Calculated properties

Al2CTe(11-20) surface in R3m, 10.8 Å film by PBE0 -> theoretical Eg (direct) 1.939 eV
BeCdHgSe3 in P3m1 by HSE06 -> theoretical Eg (direct) 1.162 eV
LiSbO2 in P4mm by HSE06@PBE -> theoretical Eg (direct) 2.132 eV
BiClO2Sr(100) surface in Cmcm, 11.4 Å film by PBE0 -> theoretical Eg (direct) 3.582 eV; vs observed: bulk BiClO2Sr (Cmcm): band gap = 3.5 eV (powder)
LaCuOSe in P4/nmm by RPBE -> theoretical Eg (direct) 1.714 eV; vs observed: band gap = 2.8 eV (ZrCuSiAs type)
In4Se3S in Cm by HSE06@PBE -> theoretical Eg (direct) 1.144 eV
Cl2Cu2P2W in Fmm2, ultrathin sheet, 2 layers by PBE+D3(BJ) (remark: doubtful: the gap is so narrow that the bands may be crossed or inverted) -> theoretical Eg (direct) 0.030 eV
AlAs3GaIn(100) surface in Imm2, 8.2 Å film by HSEsol -> theoretical Eg (direct) 1.837 eV
wurtzite GaN(10-10) surface in P63mc, 11.0 Å film by WC -> theoretical Eg (direct) 1.484 eV; vs observed: bulk GaN (P63mc): band gap = 3.39 eV (300 K)
HfO4Si in F-43m by HSE06 -> theoretical Eg (direct) 6.291 eV
Pb5S4Se(110) surface in I4/mmm, 11.8 Å film by r2SCAN -> theoretical Eg (direct) 1.282 eV
Al4GaP5(100) surface in I-4, 4.4 Å film by HSE06@PBE -> theoretical Eg (direct) 1.320 eV
marcasite-type FeP2 in Pnnm by HSEsol -> theoretical Eg (direct) 1.790 eV
GaInSb2(11-20) surface in P3m1, 8.9 Å film by RPBE -> theoretical Eg (direct) 1.186 eV; vs observed: bulk Ga0.5In0.5Sb (alloy, F-43m): band gap = 0.34 eV
Sb2SeTe2 in R3m, ultrathin sheet, 2 layers by HSEsol -> theoretical Eg (direct) 0.569 eV; vs observed: bulk Sb2SeTe2 (alloy, R-3m): band gap = 0.38 eV (4.2 K, infrared transmission)
AlGaNP(11-20) surface in P3m1, 7.0 Å film by HSE06 -> theoretical Eg (direct) 2.028 eV
Mo2S2SeTe in Cm, sheet, 1 layer by HSE06@PBE -> theoretical Eg (direct) 2.043 eV
Al2InN4Sc(11-20) surface in P3m1, 5.0 Å film by HSE06 -> theoretical Eg (direct) 2.299 eV
SnGeSeTe in R3m, (11-20) surface, 4.2 Å film by PBEsol -> theoretical Eg (direct) 0.843 eV
TiSnS4 in P2/m, sheet, 1 layer by vdW-DF (remark: doubtful: the gap is so narrow that the bands may be crossed or inverted) -> theoretical Eg (direct) 0.655 eV
hexagonal-diamond Ge(10-10) surface, 10.4 Å film, hydrogen-capped by PBE -> theoretical Eg (direct) 0.710 eV
monoclinic AlGaO3(100) surface in C2/m, 20.9 Å film by GLLB-SC -> theoretical Eg (direct) 5.330 eV; vs observed: AlGaO3 (alloy, R-3c): band gap = 6.45 eV (film, XPS energy-loss onset)
zinc-blende InP in F-43m, (110) surface, 8.4 Å film by HSE06@PBE -> theoretical Eg (direct) 1.805 eV; vs observed: bulk InP (cubic (-43m), F-43m): band gap = 1.35 eV
BiSbTe3 in R3m, ultrathin sheet, 2 layers by HSE06@PBE -> theoretical Eg (direct) 0.717 eV
AsGaInSb(11-20) surface in P3m1, 4.4 Å film by PBE -> theoretical Eg (direct) 1.467 eV
KH in Fm-3m, (110) surface, 7.9 Å film by rev-vdW-DF2 -> theoretical Eg (direct) 2.645 eV
O2PbSn in Imma by PBE0@PBE -> theoretical Eg (direct) 3.185 eV
BN in P-6m2, ultrathin sheet, 1 layer by HSE06 -> theoretical Eg (direct) 6.105 eV; vs observed: BN (hexagonal (h-BN), P63/mmc): smallest direct gap = 6.45 eV (film, doped, 300 K, photocurrent excitation spectroscopy)
MgS2Se2Zn3(11-20) surface in P3m1, 3.9 Å film by HSE06@PBE -> theoretical Eg (direct) 4.058 eV
GeMgO3, slab cut parallel to the (100) plane, about 11 Å thick (on the ordered crystal's own axes) by PBE -> theoretical Eg (direct) 1.922 eV
Cu3In2O6Sc(010) surface in C2/m, 9.8 Å film by r2SCAN+D3(BJ)-ATM -> theoretical Eg (direct) 0.865 eV
CdS4Zn3, slab cut parallel to the (11-20) plane, about 8 Å thick (on the ordered crystal's own axes) by PBE -> theoretical Eg (direct) 2.267 eV